First-principles data

CoAuCuIn (F$\bar{4}$3m, cubic); PW91 (remark: doubtful); total magnetic moment per atom 0.1 μ_B/atom
MgGeN$_{2}$ (P3m1, trigonal); r2SCAN+D3(BJ); Hill shear modulus 79.56 GPa; polycrystalline Young's modulus (Hill) 202.5 GPa; C11 276.3 GPa; C12 102.3 GPa; C13 70.21 GPa
NbSe2, sheet; PBE (remark: doubtful); DOS within ~0.4 eV of E$_{F}$ 0.710 states/eV per atom
GaAlInP2As (Cm); r2SCAN; unit-cell parameter a 17.52 angstrom; b lattice parameter 4.008 angstrom; c lattice constant 8.030 angstrom
InGa5N6 (R3), neutral N vacancy (site 3 of 4), 24-atom cell; SCAN; M$_{tot}$ per cell 0.969 μB; maximum site-projected spin moment 0.116 μB
CdMg2ZnO4 (Amm2); PBE (remark: doubtful); hole conductivity effective mass (directional harmonic mean) 2.568 m_e
HfWN$_{2}$ (11$\bar{2}$0) (P$\bar{6}$m2, hexagonal), 5.5 Å thick film; PBE; avg. NN distance r$_{NN}$ 2.120 angstrom; film thickness (nucleus to nucleus) 4.437 angstrom; shortest interatomic distance d$_{min}$ 2.033 angstrom
wurtzite BN (10$\bar{1}$0), 11.1 Å thick film; HSE06@PBE; calculated band gap E$_{g}$ 5.3 eV; vs observed: bulk BN (phase not stated): band gap 6.4 eV (300 K, indirect)
InGa$_{2}$AlP$_{4}$ (C2, monoclinic); r2SCAN; volume 22 Å³/atom
In6Te3SeS2, sheet; HSE06@PBE; calculated band gap E$_{g}$ 2.1 eV
Sn$_{2}$S$_{3}$Se (C2/m, monoclinic); HSE06@PBE; calculated direct band gap 1.911 eV
PtTe$_{2}$ (10$\bar{1}$0) (P$\bar{3}$m1, trigonal), 10.5 Å thick film; r2SCAN+SOC; E$_{vac}$ − E$_{F}$ 4.9 eV; vs observed: PtTe2 (1T, P-3m1): work function 4.65 eV (single crystal, (001) face, ultraviolet photoelectron spectroscopy)